NiAs-type PtSn was studied in DFT (r2SCAN), where its density equals 12.84 g/cm3, its decomposition energy (negative if stable) equals -103 meV atom⁻¹, its E_coh per atom equals 5.08 eV atom⁻¹ and its density of states at the Fermi energy equals 0.34 per eV per atom. Experimentally, it has a density of 13.18 g/cm³ (niggliite, nickeline group). Within r²SCAN+rVV10, Cs2SnSb2S6 [P-3] is found to have a mean atomic volume of 30 Å^3/atom. Ag3TeBr [R32] was studied in r²SCAN+rVV10, where its formation energy per atom equals -0.1 eV atom⁻¹. Rb2K2BeAs2 [R-3m] was studied in DFT (r2SCAN), where its electronic contribution to the dielectric constant from r2SCAN equals 4.23. Hf(TeO3)2 [P21/c] was studied in DFT (PBE), where its density equals 4.51 g/cm3, its decomposition energy (negative if stable) equals 16 meV atom⁻¹ and its E_coh per atom equals 5.14 eV atom⁻¹. MnFe3B4 [Pmc2_1] was studied in DFT (PBE), where its density equals 6.85 g/cm3, its decomposition energy (negative if stable) equals -4 meV atom⁻¹, its E_coh per atom equals 5.87 eV atom⁻¹ and its density of states at the Fermi energy equals 0.49 per eV per atom. Cr2VSe3 [P6_3/mcm] was studied in DFT (r2SCAN), where its max. atomic moment equals 3.58 Bohr magnetons, its saturation magnetization equals 0.00 T, its magnitude of the spin polarization at the Fermi level equals 0.0 % and its E(lowest non-FM order) − E(FM) equals -73 meV per magnetic atom. Within r²SCAN+rVV10, Ra2YBiO6 [Fm-3m] is found to have a net magnetization of 0.0 μB per atom. CdZnPN3 [Cc] was studied in HSEsol, where its calculated band gap equals 3.0 eV. Within DFT (r2SCAN), CaCu3Mn3RuO12 [R-3] is found to have a formation energy per atom of -1.7 eV atom⁻¹. Mn2Co4GaAs [P4/mmm] was studied in DFT (r2SCAN), where its mean atomic volume equals 12 Å^3/atom. caesium difluorophosphate (CsPO2F2) [Imma] was studied in hybrid DFT (HSE06), where its mean atomic volume equals 20 Å^3/atom. Experimentally, CsPO2F2 (Pnma) has a volume of 19.26 Å³/atom (diffraction). NaVWSbO8 [P2] was studied in r²SCAN+U, where its density equals 6.22 g/cm3. Within hybrid DFT (HSE06), CdInCl3 [Pm-3m] is found to have a calculated band gap of 3.1 eV. Mn5Nb2O12 [R-3] was studied in hybrid DFT (HSE06), where its electronic band gap at the HSE06 level equals 2.29 eV. scandium metaphosphate (ScP3O9) [Cc] was studied in r²SCAN+rVV10, where its density equals 2.78 g/cm3, its decomposition energy (negative if stable) equals -64 meV atom⁻¹ and its E_coh per atom equals 5.83 eV atom⁻¹. In the lab, ScP3O9 (I-43d) shows a density of 2.48 g/cm³. LiCrMo2O8 [P1] was studied in r²SCAN+U, where its mean atomic volume equals 11 Å^3/atom. Ba8PdP [P-6m2] was studied in DFT (r2SCAN), where its net magnetization equals 0.0 μB per atom. BiMg2AlS5 [P3m1] was studied in DFT (r2SCAN), where its formation energy per atom equals -1.2 eV atom⁻¹. cobalt(II) metavanadate (CoV2O6) [I4/mmm] was studied in DFT (r2SCAN), where its max. atomic moment equals 2.40 Bohr magnetons, its saturation magnetization equals 0.00 T and its E(lowest non-FM order) − E(FM) equals -30 meV per magnetic atom. Experimentally, CoV2O6 (C2/m) has an ordered moment of 4.77 μB (for Co, including a large orbital part, at 4 K, by neutron diffraction, on a powder). Experimentally, CoV2O6 (P-1) has a saturation moment per atom of 0.3556 μB (single crystal, in a saturating field, magnetisation). Lu3GeO5N [Cmc21] was studied in DFT (PBE), where its mean atomic volume equals 13 Å^3/atom. Ta4CN3 [P-6m2] was studied in DFT (r2SCAN), where its density equals 14.87 g/cm3, its decomposition energy (negative if stable) equals 58 meV atom⁻¹, its E_coh per atom equals 7.86 eV atom⁻¹ and its density of states at the Fermi energy equals 0.18 per eV per atom. Mg2BeN2 [Ibam] was studied in DFT (r2SCAN), where its mean atomic volume equals 9 Å^3/atom. SrReO3 [Pm-3m] was studied in r²SCAN linear response, where its magnon band width W_mag (linear-response method) equals 365 meV, its paramagnetic Curie temperature θ_p from linear-response theory equals -1177 K and its spin-wave speed c from linear-response exchange parameters equals 125.7 km/s.